Computed values

## C6F4Cl2 (P21/c)
PET-MAD-S 1.6+D3(BJ) (machine-learned potential) results
enthalpy of formation: -0.70 eV/atom

## GeSi5C5Sn (#25)
SevenNet-l3i5 (machine-learned potential) results
enthalpy of formation: 0.09 eV/atom

## ScSbS2 (#15)
OFR2 results
computed band-gap energy: 0.00 eV

## indium sulfide (In2S3) (#8)
DFT-r2SCAN results
cell volume per atom: 29.1 Å³ per atom
experimental value: In2S3 (R-3c): volume 21.83 Å³/atom (diffraction)

## Sc5Co4Si (P4/mmm)
vdW-DF-cx results
remark: doubtful: it includes the strain energy of another functional's geometry
enthalpy of formation: -0.44 eV/atom

## Al6PAs5 (#146)
LC-ωPBE results
computed smallest direct gap: 7.267 eV

## copper gallium aluminum sulfide (Cu2GaAlS4) (#1)
DFT-r2SCAN results
energy relative to the I-42m ordering: 41.28 meV/atom

## strontium iron bismuth oxide (SrFeBi2O6) (#146), +3% uniaxial strain along [0001], other dimensions held
DFT-r2SCAN results
highest spin moment of any atom: 4.045 μ_B
total energy per atom referenced to zero strain: 4.739 meV/atom
σ (uniaxial, tension positive): 3.893 GPa

## Mg2Zn2S3Se (#156)
DFT-PBEsol results
ε(0): 8.2

## Ag3AsS4 (#31)
DFT-r2SCAN results
computed smallest direct gap: 0.867 eV

## Sc4GeAsTe2 (#10)
OFR2 results
density of states within about 0.2 eV of the Fermi energy: 0.325 states/eV per atom

## tin oxide (SnO) (#64), at 2 GPa
HSE06+D3 results
cell volume per atom: 16.7 Å³ per atom
experimental value: SnO (P4/nmm) at ambient pressure: volume 18.13 Å³/atom (296 K, diffraction)

## LuGa3C3 (Cc)
SevenNet-l3i5 (machine-learned potential) results
VRH shear modulus G: 56.40 GPa
Hill Young's modulus E_H: 145.8 GPa
Poisson's ratio ν_H in the Hill approximation: 0.293
longitudinal wave speed c_L in a polycrystal: 5.038 km s⁻¹
v_t (polycrystal): 2.727 km s⁻¹
Debye temperature from elastic constants: 383.9 K

## Ta6IrRh (Pm-3), on the lattice of Mo6IrRh
r2SCAN+SOC results
density of states within about 0.2 eV of the Fermi energy: 0.439 states/eV per atom

## chromium rhodium selenide (CrRh2Se4) (#12), spins up-up-down
TM results
remark: doubtful
energy relative to the ferromagnetically initialized state: -48.66 meV per Cr atom

## Li5PS (#123)
DFT-HSE06 results
enthalpy of formation: -1.02 eV/atom